Fe2Au5As3 (Cmc21)
functional: r2SCAN+rVV10
calculated density: 12.27 g cm⁻³
energy above the convex hull of competing phases: 215 meV/atom
cohesive energy (E$_{coh}$): 3.67 eV atom⁻¹
DOS at E$_F$: 0.34 per eV per atom

BaAgCl$_4$ (Cmc2$_1$)
functional: r2SCAN+rVV10
cell volume per atom: 26.0 Å³/atom

Mn$_2$SnBi (Pnma)
functional: r²SCAN
K$_0$: 57 GPa

FePO4 (I41md)
functional: r2SCAN+U
cell volume per atom: 9.0 Å³/atom
expt.: FePO4 (P3121): volume = 13.66 Å³/atom (293 K, diffraction)

iridium monosilicide (P2$_1$3)
functional: r²SCAN
heat of formation: -0.60 eV atom⁻¹
expt.: IrSi (Pnma): formation enthalpy = -133.89 kJ/mol, or -0.69383 eV/atom

PrCoGa2 (Cmmm)
functional: r²SCAN
calculated density: 7.27 g cm⁻³
energy above the convex hull of competing phases: 97 meV/atom
DOS at E$_F$: 0.56 per eV per atom

Ag$_2$AlSn$_3$Ge$_3$ (Cmcm)
functional: r²SCAN
cell volume per atom: 25.2 Å³/atom

BeCN$_2$ (P2$_1$/c)
functional: AFQMC on cohesion (against r2SCAN)
AFQMC correction to the cohesive energy: -0.08 eV atom⁻¹